DFT results

* monoclinic C₄H₈N₂O₃ (P2₁, #4), at 2 GPa: rVV10 V/N 7.4 Å^3/atom [measured: C4H8N2O3 (P21) at ambient pressure: volume 8.03 Å³/atom (90 K, diffraction)]
* monoclinic NiPtTa (C2/m, #12): r2SCAN V/N 14.8 Å^3/atom
* trigonal Au₃Cu₂ (P3̄m1, #164), +3.6% uniaxial strain along [11-20]: BEEF-vdW D(E) averaged from about 0.2 eV below to about 0.2 eV above EF 0.307 states/eV per atom, longitudinal stress in uniaxial tension (+) or compression (−) 0.157 GPa
* orthorhombic BIr (Cmcm, #63), -1.5% biaxial strain in the (010) plane: HSEsol V/N 10.7 Å^3/atom
* triclinic C₁₄H₈AuBi₆O₂ (P1̄, #2), at 3 GPa: LDA D(E) averaged from about 0.4 eV below to about 0.4 eV above EF 0.134 states/eV per atom
* Lu6TeO12 (R-3): SOGGA11 hole effective mass (harmonic mean over directions) 2.459 mₑ
* tetragonal Co₂Nb₂TiW (I4mm, #107), -1.5% biaxial strain in the (001) plane: SevenNet-0 (machine-learned potential) E(ε) − E(0) 2.085 meV per atom, average in-plane stress (σxx + σyy)/2 (tensile > 0) -1.444 GPa
* C3H3IN2O3 (P21/m): r²SCAN+D3(BJ) cell parameter a 6.956 Å, b-axis length 6.494 Å, lattice parameter c 7.194 Å, density 2.590 g cm⁻³, average nearest-neighbor distance 1.288 Å, interaxial angle β in the conventional cell 107.3 deg
* Ti2FeAuCo2Al2 (P-4m2), +0.75% biaxial strain in the (001) plane: SevenNet-l3i5 (machine-learned potential) (remark: doubtful: it relaxed to a cell whose proportions differ from the given one's by over 8%) E(ε) − E(0) 0.619 meV per atom, average in-plane stress (σxx + σyy)/2 (tensile > 0) 1.030 GPa
* cubic AuMo₃ (Pm3̄n, #223): PBEsol D(E) averaged from about 0.2 eV below to about 0.2 eV above EF 0.747 states/eV per atom, Hill-averaged shear modulus GH 79.92 GPa, modulus of elasticity (Hill average) 217.9 GPa, single-crystal elastic constant C11 485.6 GPa, single-crystal elastic constant C12 155.9 GPa, single-crystal elastic constant C44 46.94 GPa
* SrPdAs2O6 (R3m): PBEsol computed direct gap Eg,dir 0.959 eV
* monoclinic Ru₂Y₃Zn₄ (C2/m, #12), +1% biaxial strain in the (001) plane: r²SCAN+D3(BJ)+SOC D(E) averaged from about 0.2 eV below to about 0.2 eV above EF 0.594 states/eV per atom
* tetragonal NbSnZn₂ (P4/mmm, #123): MS-B86bl D(E) averaged from about 0.2 eV below to about 0.2 eV above EF 0.583 states/eV per atom, Fermi velocity averaged over the Fermi surface 5.061 10⁵ m/s
* tetragonal KLaO₆Sn₂ (P4/mmm, #123): PBEsol+D3(BJ) (remark: doubtful: it includes the strain energy of another functional's geometry) formation energy per atom -2.31 eV/atom
* HfFeRhIn (F-43m): MACE-MPA-0 (machine-learned potential) V/N 16.3 Å^3/atom
* trigonal OSc₆Sn₂ (P3̄m1, #164): HSE06 computed electronic band gap 0.00 eV